At the r²SCAN level, Ca2NI (P63/mmc) (+2% biaxial strain in the (10-10) plane) (remark: without LO-TO splitting) shows an ω_max(Γ) of 462 cm^-1.
According to PET-OMAD-S (machine-learned potential), LaAlGe (I41md) (remark: without LO-TO splitting) has an ω_max(Γ) of 344 cm^-1. Experimentally, it has a highest zone-centre phonon of 353 cm⁻¹ (body-centred tetragonal, single crystal, 300 K, polarised Raman).
According to r²SCAN, Pd9InSb2 (P-3m1) (+6.75% shear deformation between [0001] and [1-100]) (remark: without LO-TO splitting) has an ω_max(Γ) of 207 cm^-1.
According to SevenNet-0 (machine-learned potential), In5NAs3Sb (R3m) (at 2 GPa) (remark: without LO-TO splitting) has an ω_max(Γ) of 489 cm^-1.
At the PBEsol level, ReRhCoSi (F-43m) (remark: without LO-TO splitting) shows an ω_max(Γ) of 225 cm^-1.
At the GFN1-xTB (tight binding) level, Cu3AgCl4 (I-42m) (-1.6% biaxial strain parallel to (001)) (remark: without LO-TO splitting) shows an ω_max(Γ) of 254 cm^-1.
According to LDA, IrSb (P63/mmc) (uniaxially strained by +3.6% along [1-100]) (remark: without LO-TO splitting) has an ω_max(Γ) of 184 cm^-1.
According to PET-OMAD-S (machine-learned potential), Na2CdSe2 (P3m1) (remark: without LO-TO splitting) has an ω_max(Γ) of 246 cm^-1.
According to r²SCAN, YCuMnGe2 (I-4m2) (uniaxially strained by +0.75% along [110]) (remark: without LO-TO splitting) has an ω_max(Γ) of 260 cm^-1.
According to rVV10, Hf2PtSe6 (P-3m1) (remark: without LO-TO splitting) has an ω_max(Γ) of 217 cm^-1.
At the r²SCAN level, VPdNi2Ge2 (P4mm) (at 10 GPa) (remark: without LO-TO splitting) shows an ω_max(Γ) of 322 cm^-1.
At the PET-MAD-S 1.6 (machine-learned potential) level, V5Mo (P4/mmm) (remark: without LO-TO splitting) shows an ω_max(Γ) of 260 cm^-1.